Calculated properties

Calculations on Mo2S3Se (#187) with MACE-MPA-0+D3(BJ) (machine-learned potential) yield a formation enthalpy of -0.91 eV per atom. With PBE, we obtain for NbTi3Al4 (#123) a formation enthalpy of -0.40 eV per atom. With PBE, we obtain for RuIr3Si8 (#12) (remark: doubtful: it includes the strain energy of another functional's geometry) a formation enthalpy of -0.42 eV per atom. With PBE+D3(BJ), we obtain for vanadium diselenide (#164) a formation enthalpy of -0.69 eV per atom. Calculations on IrRuNi2Si4 (Pm) with SevenNet-0 (machine-learned potential) yield a formation enthalpy of -0.61 eV per atom. Calculations on TlSe-type thallium indium disulfide with WC yield a formation enthalpy of -0.56 eV per atom. With PET-OMat-S (machine-learned potential), we obtain for Ga4S3Te3 (#8) (remark: doubtful: it includes the strain energy of another functional's geometry) a formation enthalpy of -0.35 eV per atom. Calculations on Ag9Au5 (#156) with PBEsol yield a formation enthalpy of -0.02 eV per atom. Calculations on SnSi2C3 (Cm) with rSCAN (remark: doubtful: it includes the strain energy of another functional's geometry) yield a formation enthalpy of 0.80 eV per atom. Calculations on AlB3N4 (#25) with PET-OMat-S (machine-learned potential) (remark: doubtful: it includes the strain energy of another functional's geometry) yield a formation enthalpy of -0.88 eV per atom. With PBE+D3(BJ), we obtain for BiYO3 (#25) a formation enthalpy of -2.32 eV per atom. With r2SCAN+D3(BJ)-ATM, we obtain for CdAl2Bi2 (#65) (remark: doubtful: it includes the strain energy of another functional's geometry) a formation enthalpy of 0.32 eV per atom. Calculations on TaPtSe4 (C2/c) with optB88-vdW (remark: doubtful: it includes the strain energy of another functional's geometry) yield a formation enthalpy of -0.51 eV per atom. With PBE, we obtain for Sc4YAl2N7 (#160) a formation enthalpy of -1.58 eV per atom. With PET-OMat-S (machine-learned potential), we obtain for orthorhombic dinickel germanide a formation enthalpy of -0.30 eV per atom. When it is measured, the formation enthalpy is -26.3 kcal/mol (298 K). With r²SCAN, we obtain for In3GaAs4 (R3m) a formation enthalpy of -0.39 eV per atom. Calculations on Co2IrAg (#25) with MACE-MPA-0 (machine-learned potential) yield a formation enthalpy of 0.36 eV per atom. With PBEsol+D3, we obtain for CaBeO4 (P21/c) (remark: doubtful: it includes the strain energy of another functional's geometry) a formation enthalpy of -1.75 eV per atom. With r²SCAN, we obtain for HfTiGe2Si2 (F222) (remark: doubtful: it includes the strain energy of another functional's geometry) a formation enthalpy of -0.41 eV per atom. Calculations on MgZnO2 (#156) with SevenNet-l3i5+D3(BJ) (machine-learned potential) yield a formation enthalpy of -2.08 eV per atom. Calculations on LaZn5 (#191) with PBE (remark: doubtful: it includes the strain energy of another functional's geometry) yield a formation enthalpy of -0.28 eV per atom. Measurements on it find a formation enthalpy of -188.4 kJ/mol, or -0.3254 eV/atom (powder, 298 K, solution calorimetry in liquid tin). Calculations on tin carbide (#186) with BLYP (remark: doubtful: it includes the strain energy of another functional's geometry) yield a formation enthalpy of 0.84 eV per atom. With MACE-MPA-0+D3(BJ) (machine-learned potential), we obtain for Ba3Ti2O7 (#42) a formation enthalpy of -3.25 eV per atom. With PBE, we obtain for InGaN2 (#156) a formation enthalpy of -0.09 eV per atom.